First-principles data

r2SCAN+D3(BJ)-ATM predicts that AgCuMgSiSe<sub>4</sub> in No. 82 has a hole effective mass (harmonic mean over directions) of 0.430 m0.

PBEsol predicts that Au<sub>5</sub>Ag in No. 189 has a bulk resistivity at room temperature of 3.3 μΩ-cm.

mBEEF predicts that YZrB<sub>4</sub> in No. 71 has a DOS within ~0.2 eV of E<sub>F</sub> of 0.197 states/eV per atom.

PBEsol predicts that LaTiPt2Ga in I-4m2 has an E<sub>form</sub> of -0.94 eV/atom.

PET-OMat-S (machine-learned potential) predicts that TiNi<sub>6</sub>Si<sub>4</sub> in No. 187 has a B<sub>0</sub> of 182 GPa.

r2SCAN gives Cd5SeTe4 in I-4m2 an E<sub>form</sub> of -0.60 eV/atom.

HSE06+D3(BJ) predicts that Cr<sub>2</sub>CP<sub>2</sub> in No. 166 (remark: without LO-TO splitting) has a highest-frequency Γ mode without LO–TO splitting of 729 cm^-1.

Experiment gives unstrained Si3N4 (beta, P63/m) a highest zone-centre phonon of 1045 cm⁻¹ (ceramic, 300 K, micro-Raman). r2SCAN predicts that spinel Si<sub>3</sub>N<sub>4</sub> (+1.5% [111] uniaxial strain) (remark: without LO-TO splitting) has a highest-frequency Γ mode without LO–TO splitting of 966 cm^-1.

SCAN+rVV10 predicts that ZrMoS<sub>4</sub> in No. 6 has an E<sub>form</sub> of -1.19 eV/atom.

HSE06 gives AgInTe2 in I-42d (at 0.5 GPa) a volumetric change of -1.209 %.

PBE0 gives ZnHg<sub>2</sub>S<sub>3</sub> in No. 9 a calculated bandgap energy of 1.80 eV.

EV93 predicts that Ba<sub>4</sub>PBr<sub>5</sub> in No. 71 has a conduction-band effective mass of 0.59 m0.